DFT results

Q: What does DFT (PBEsol) give for GdYRu₂Pd₂ (Pmma) (2:2 superlattice)?
A: The theoretical VBM–CBM gap is 0.0 eV.

Q: What does PBEsol+DMFT give for hexagonal close-packed nickel?
A: The largest local d moment surviving at long times in the paramagnet is 0.325 μ_B, the largest unscreened (instantaneous) d-shell local moment is 1.040 μ_B and the quasiparticle mass enhancement is 2.263.

Task: estimate the PET-OMat-S (machine-learned potential) result for Zr8Rh2FeNi (P4212) (2 + 2 superlattice).
Answer: Voigt–Reuss–Hill shear modulus 12.20 GPa, E_VRH 35.30 GPa, Poisson's ratio (Voigt–Reuss–Hill average) 0.447, longitudinal acoustic velocity (polycrystalline average) 4.118 km s⁻¹, transverse wave speed cT in a polycrystalline solid 1.274 km s⁻¹ and Debye temperature ΘD from the average sound velocity 161.0 K

Task: estimate the DFT (PBEsol) result for Sr₂MgZnP₂F₂ (P4̄m2) (1:1 superlattice).
Answer: onset of the high-absorption region (α ≥ 10/μm) 2.864 eV, reflectivity at 589 nm 26.21 %, refractive index at 589 nm 3.094, 589 nm extinction coefficient 0.106, refractive index at 193 nm 0.887 and 193 nm extinction coefficient 1.989

Q: What does DFT (PBEsol) give for SmSc₂Pd₃ (P4/mmm)?
A: The DOS within ~0.4 eV of EF is 1.886 states/eV per atom, the spin polarisation near the Fermi level is 68.09 % and the maximum atom-resolved spin moment is 5.493 μ_B.

Task: estimate the r2SCAN meta-GGA result for AuInGeSe₂S₂ (C2) (1:1 superlattice).
Answer: directional harmonic mean hole mass ⟨1/mh*⟩⁻¹ 0.260 m_0

Q: What does TASK give for Cr2Ru5Rh5 (Pmma) (2 + 2 superlattice)?
A: The DOS within ~0.4 eV of EF is 1.056 states/eV per atom.

Task: estimate the r2SCAN meta-GGA result for HgCu₂SbS₄ (I4̄2m).
Answer: reflectivity at 589 nm 33.01 %, refractive index at 589 nm 3.253, 589 nm extinction coefficient 1.155, refractive index at 193 nm 2.107 and 193 nm extinction coefficient 1.802

Q: What does WC give for Sr₂FeCuO₄ (C2/m) (2:2 superlattice) (remark: not the ground state)?
A: The net spin moment is 0.4 Bohr magnetons per atom.

Q: What does HSE06 hybrid DFT give for Ba₂SrBi₂ (P3̄m1)?
A: The theoretical VBM–CBM gap is 0.6 eV.

Task: estimate the r2SCAN meta-GGA result for PtAuIn₃ (P2/c) (2:2 superlattice).
Answer: density 11.46 g/cc, average nearest-neighbour interatomic distance 2.752 angstrom, a 5.751 angstrom, b-axis length 9.067 angstrom, cell length c 8.200 angstrom and angle β between the conventional lattice vectors a and c 92.99 °

Q: What does DFT-LDA give for triiron aluminide (Fe₃Al) (Pm3̄n)?
A: The formation energy is -0.2 eV per atom.
In the lab, Fe3Al (Fm-3m) shows a formation enthalpy of -78 kJ/mol (assessed experimental data).

Q: What does r2SCAN+D3(BJ) give for Sn₄S₅Se₂Te (P3m1)?
A: The a is 3.751 angstrom, the cell length c is 24.51 angstrom, the density is 5.120 g/cc, the average nearest-neighbour interatomic distance is 2.637 angstrom and the mean Sn–neighbor distance (6 nearest neighbors) is 2.657 angstrom.

Task: estimate the HISS result for YAgSi (P63/mmc).
Answer: cell volume per atom 21 Å3/atom

Task: estimate the DFT (PBEsol) result for silver indium selenide (AgInSe₂) (Pmn2₁).
Answer: cell volume per atom 28 Å3/atom
When AgInSe2 (I-42d) is measured, the volume is 27.27 Å³/atom (diffraction).

Q: What does MACE-MPA-0 (machine-learned potential) give for HgCdSSe (R3m)?
A: The bulk modulus B0 is 43 GPa.